Cr6CN3 (space group R3) / DFT (r2SCAN) / largest atomic magnetic moment: 1.83 μ_B / μ_0M_s: 0.00 T / abs(P(EF)): 0.00 % / energetic preference for ferromagnetism over the lowest-lying alternative ordering: -147 meV per magnetic atom
Ta15CrC16 (space group Im-3m) / DFT (r2SCAN) / volume per atom: 11.0 Å^3/atom
Pb2InGaTe5 (space group Pbca) / r2SCAN+rVV10 / volume per atom: 35.2 Å^3/atom
ScFe4B (space group P6/mmm) / DFT (r2SCAN) / ΔEf: -0.18 eV per atom
BiNbSbSe6 (space group P-1) / r2SCAN+rVV10 / ΔEf: -0.52 eV per atom
hexagonal MnScO3 / r2SCAN+U / stabilization energy of the most stable spin configuration found, collinear or not, relative to the trial's own configuration: 7.4 meV per magnetic atom / energy lowering due to spin noncollinearity with the structure frozen: 7.5 meV per magnetic atom / spin-spin angle θij of the nearest noncollinear pair: 120 ° / noncollinear (NCL) energy gain ΔE vs. the lowest collinear (CL) state: 7.4 meV per magnetic atom / E(lowest coplanar or collinear) − E(noncoplanar): 0.0 meV per magnetic atom / stabilization energy of the lowest collinear or noncollinear state relative to the ferromagnet: 69 meV per magnetic atom
Ta4CuC (space group Cm) / DFT (r2SCAN) / crystal density: 14.82 g/cm^3 / E_hull (compound itself excluded from the hull): 53 meV atom⁻¹ / cohesive energy per atom: 7.52 eV per atom / D(EF): 0.60 per eV per atom
FrNdHgPoTe2 (space group Cmcm) / r2SCAN+rVV10 / shear modulus G: 10.5 GPa / E: 26.8 GPa
K8Ag2MoS8 (space group Cc) / DFT (r2SCAN) / volume per atom: 33.3 Å^3/atom
Sc2V5Co6Sb7 (space group I-4m2) / DFT (PBEsol) (remark: the magnetic order is undecided) / largest atomic magnetic moment: 1.15 μ_B / μ_0M_s: 0.12 T / abs(P(EF)): 89 % / energetic preference for ferromagnetism over the lowest-lying alternative ordering: 0.0 meV per magnetic atom
Cr2Ga3Si (space group C2/m) / DFT (r2SCAN) / ΔEf: -0.04 eV per atom
Ta3CoB3(021) (space group Cmcm) / DFT (r2SCAN) / surface energy γ: 3.71 J/m2
Mn4As2HBr (space group P-4m2) / DFT (r2SCAN) / largest atomic magnetic moment: 4.15 μ_B / μ_0M_s: 0.00 T / energetic preference for ferromagnetism over the lowest-lying alternative ordering: -187 meV per magnetic atom
VSiO3(10-11) (space group R-3) / DFT (r2SCAN) / surface energy γ: 1.86 J/m2
CaPd4Ga3 (space group P63/mmc) / DFT (r2SCAN) / shear modulus G: 35 GPa / E: 94 GPa
YBiCoO6 (space group P-1) / r2SCAN+U+rVV10 / volume per atom: 11.8 Å^3/atom
BaAl(BO3)F2 (space group P63/m) / DFT (r2SCAN) / crystal density: 4.47 g/cm^3 / E_hull (compound itself excluded from the hull): -21 meV atom⁻¹ / cohesive energy per atom: 6.21 eV per atom
SbSe3 (space group P21/m) / r2SCAN+rVV10 / crystal density: 5.41 g/cm^3 / E_hull (compound itself excluded from the hull): 108 meV atom⁻¹ / cohesive energy per atom: 2.80 eV per atom
Li3AlF6 (space group C2/m) / r2SCAN0 / ΔEf: -3.52 eV per atom [experiment: Li3AlF6 (C2/c): formation enthalpy = -3.507 eV/atom (298 K, NIST-JANAF thermochemical tables)]
Cr5S8 (space group C2/m) / DFT (r2SCAN) / shear modulus G: 45 GPa / E: 112 GPa
AgBi2Te4 (space group C2/m) / r2SCAN+rVV10 / net magnetic moment μ: 0.00 μB per atom
FeMo2O4 (space group I41/amd) / r2SCAN+U / volume per atom: 12.2 Å^3/atom
PdAsS (space group P213) / DFT (r2SCAN) / shear modulus G: 41 GPa / E: 109 GPa
Ca2MgO3 (space group P-3m1) / hybrid DFT (HSE06) / calculated band gap: 5.73 eV
Sr2LuMn2FeO9 (space group P-3c1) / r2SCAN+U / volume per atom: 11.1 Å^3/atom
PdZn11 (space group P63/mmc) / DFT (r2SCAN) / crystal density: 8.17 g/cm^3 / E_hull (compound itself excluded from the hull): 0 meV atom⁻¹ / cohesive energy per atom: 1.82 eV per atom / D(EF): 0.17 per eV per atom
Mn3Si8B48 (space group Pm) / DFT (r2SCAN) / crystal density: 2.72 g/cm^3 / E_hull (compound itself excluded from the hull): 27 meV atom⁻¹ / cohesive energy per atom: 5.89 eV per atom / D(EF): 0.12 per eV per atom
CaIrGe2 (space group Cmcm) / DFT (r2SCAN) / volume per atom: 19.0 Å^3/atom
SrCuZnF7 (space group Imma) / DFT (r2SCAN) / ΔEf: -2.70 eV per atom
TiNbFe4Sn2 (space group P4/mmm) / DFT (PBEsol) / crystal density: 9.13 g/cm^3 / D(EF): 0.51 per eV per atom
Pb3Se4 (space group Pm-3m) / r2SCAN+rVV10 / calculated band gap: 0.00 eV
spinel Co3S4 / DFT (r2SCAN) / volume per atom: 15.1 Å^3/atom [experiment: volume = 14.91 Å³/atom (diffraction)]